First-principles data

Task: estimate the r²SCAN result for ScMoSi [P-62m].
Answer: bulk modulus 147 GPa

Q: What does r2SCAN+rVV10 give for Ba3Zn2P4 [C2/m, monoclinic]?
A: The bulk modulus is 52 GPa.

Task: estimate the r²SCAN result for YRh5 [P6/mmm, hexagonal].
Answer: bulk modulus 198 GPa

Task: estimate the r²SCAN result for ZrTiZn2 [Fm-3m, cubic].
Answer: bulk modulus 112 GPa

Q: What does r²SCAN give for LaPd2Ga3 [P6/mmm]?
A: The bulk modulus is 113 GPa.

Q: What does r²SCAN give for Hf2CS MAX phase [P63/mmc]?
A: The bulk modulus is 183 GPa.

Q: What does r²SCAN give for Sc6AsSe5 [C2/m, monoclinic]?
A: The bulk modulus is 84 GPa.

Q: What does r2SCAN+rVV10 give for Ca3ZnO4 [P4/mmm, tetragonal]?
A: The bulk modulus is 127 GPa.

Q: What does r2SCAN+rVV10 give for Mg4ZnTe5 [R3m, rhombohedral]?
A: The bulk modulus is 40 GPa.

Task: estimate the r²SCAN result for ScPt2 [I4_1/amd, tetragonal].
Answer: bulk modulus 188 GPa

Task: estimate the r²SCAN result for MgHgTe2 [I-42d].
Answer: bulk modulus 38 GPa

Task: estimate the r²SCAN result for Nb2OsB2 [P4/mnc, tetragonal].
Answer: bulk modulus 300 GPa

Q: What does r²SCAN give for SrSn3S4 [R3m, rhombohedral]?
A: The bulk modulus is 24 GPa.

Task: estimate the r²SCAN result for alpha-ScO(OH) [Pnma, orthorhombic].
Answer: bulk modulus 107 GPa
Measurements on it find a bulk modulus of 101 GPa (powder, in situ X-ray diffraction to 4.12 GPa).

Q: What does r2SCAN+rVV10 give for SiSe [P2_1/c, monoclinic]?
A: The bulk modulus is 28 GPa.

Task: estimate the r2SCAN+rVV10 result for Ti(NO3)4 [P21/c].
Answer: bulk modulus 13 GPa

Task: estimate the r2SCAN+rVV10 result for ZnInAlTe4 [P2/m, monoclinic].
Answer: bulk modulus 31 GPa

Q: What does r²SCAN give for Ca2MnIr3 [R-3m, rhombohedral]?
A: The bulk modulus is 137 GPa.

Task: estimate the r2SCAN+U result for Na2Mg5Si4O14 [P-1, triclinic].
Answer: bulk modulus 88 GPa

Q: What does r²SCAN give for Tc2PdPt8 [C2/m, monoclinic]?
A: The bulk modulus is 270 GPa.

Task: estimate the r²SCAN result for MnAl2Si [P21/c].
Answer: bulk modulus 130 GPa

Task: estimate the r2SCAN+U result for Zn3MnS4 [P3m1, trigonal].
Answer: bulk modulus 73 GPa

Task: estimate the r²SCAN result for KSi2N3 [Cmc2_1, orthorhombic].
Answer: bulk modulus 200 GPa

Task: estimate the r²SCAN result for Sc5Ru3 [P6_3/mcm, hexagonal].
Answer: bulk modulus 105 GPa

Task: estimate the r2SCAN+U result for Ba2SrY2Cu2PtO10 [C2/m, monoclinic].
Answer: bulk modulus 116 GPa

Q: What does r²SCAN give for Ge2Te3 [C2/m, monoclinic]?
A: The bulk modulus is 7 GPa.

Q: What does r²SCAN give for Zn2SnGeN4 [Pc]?
A: The bulk modulus is 167 GPa.

Task: estimate the r2SCAN+rVV10 result for Ag3TeSe4 [Cmmm, orthorhombic].
Answer: bulk modulus 75 GPa

Task: estimate the r²SCAN result for Sc4BSe3 [R-3m, rhombohedral].
Answer: bulk modulus 81 GPa

Q: What does r²SCAN give for Ba3CaSi8 [R32, rhombohedral]?
A: The bulk modulus is 59 GPa.

Task: estimate the r²SCAN result for BaCrN2 [P4/nmm, tetragonal].
Answer: bulk modulus 113 GPa

Task: estimate the r²SCAN result for Mg3TeSe2 [Cmc2_1, orthorhombic].
Answer: bulk modulus 45 GPa